{"compound": "cubic Ag2MoO4", "method": "PBEsol, harmonic, on the crystal relaxed again in that", "remark": "without LO-TO splitting", "highest optical phonon frequency at Γ [cm⁻¹]": 838, "observed": "highest zone-centre phonon = 872 cm⁻¹ (powder, 295 K, micro-Raman)"}
{"compound": "Cs2CdSn3Se8", "space_group": "P212121", "method": "MS2", "formation energy per atom [eV/atom]": -0.7}
{"compound": "Ca2N", "space_group": "R-3m", "method": "LAK, Reuss's bound, as under hydrostatic pressure", "bulk elastic modulus [GPa]": 35, "observed": "bulk modulus = 45 GPa (synchrotron powder XRD in a diamond-anvil cell at room temperature)"}
{"compound": "β-LiAl", "method": "revPBE+D3", "length of lattice vector a [Å]": 6.171, "observed": "a = 6.37 Å (δ, cubic)"}
{"compound": "wolframite-type MgWO4", "method": "rVV10, under hydrostatic pressure", "bulk elastic modulus [GPa]": 140, "observed": "bulk modulus = 144 GPa (single crystal, high-pressure single-crystal diffraction of Macavei and Schulz)"}
{"compound": "olivine-type Cd2GeO4", "space_group": "Pnma", "system": "on the r2SCAN structure", "method": "r2SCAN with independent particles and HSE06's gap, where absorption reaches 1 per μm", "calculated E_g^opt [eV]": 3.57, "observed": "band gap = 3.15 eV (indirect)"}
{"compound": "L21 Mn2VAl", "method": "DFT (LDA)", "length of lattice vector a [Å]": 5.678, "observed": "a = 5.897 Å"}
{"compound": "CoCO3", "space_group": "R-3c", "method": "DFT (r2SCAN)", "μ_spin(Co) [μ_B]": 2.59}
{"compound": "zircon-type ErVO4", "method": "r2SCAN+D3", "G (polycrystalline average) [GPa]": 57.9, "isotropic Young's modulus [GPa]": 154, "isotropic Poisson's ratio": 0.333, "elastic tensor component C11 [GPa]": 283, "elastic tensor component C12 [GPa]": 56.6, "elastic tensor component C13 [GPa]": 94.8, "observed": "C11 = 256.6 GPa (Brillouin scattering), C12 = 53 GPa (Brillouin scattering), C13 = 79 GPa (Brillouin scattering)"}
{"compound": "zinc-blende GaP", "space_group": "F-43m", "method": "RPBE", "remark": "of the electrons alone, at long wavelengths", "index of refraction (n)": 3.25, "birefringence Δn": 0.000, "observed": "refractive index = 3.31"}
{"compound": "CsCl-type NH4Cl", "space_group": "P-43m", "method": "BLYP", "formation energy per atom [eV/atom]": -0.5, "observed": "NH4Cl (sal ammoniac, Pm-3m): formation enthalpy = -75.15 kcal/mol"}
{"compound": "hcp Tc", "space_group": "P63/mmc", "method": "PBE+D3", "V/N [Å^3/atom]": 14, "observed": "volume = 14.30 Å³/atom (diffraction)"}
{"compound": "BaMn2As2", "space_group": "I4/mmm", "method": "HSEsol", "V/N [Å^3/atom]": 23}
{"compound": "vacancy-ordered double perovskite Cs2SnBr6", "space_group": "Fm-3m", "system": "on the r2SCAN+rVV10 structure", "method": "HSE06 with spin-orbit coupling", "calculated minimum direct energy gap [eV]": 2.25}
{"compound": "rutile ZnF2", "method": "DFT (r2SCAN)", "bulk elastic modulus [GPa]": 117, "observed": "bulk modulus = 105.15 GPa (rutile, 296 K, adiabatic, Hill average from single-crystal elastic constants, ultrasonic pulse)"}
{"compound": "CrF3", "space_group": "R-3c", "method": "vdW-DF3-opt2", "μ_spin(Cr) [μ_B]": 2.31, "observed": "ordered moment = 3 μB (for Cr, 4.2 K)"}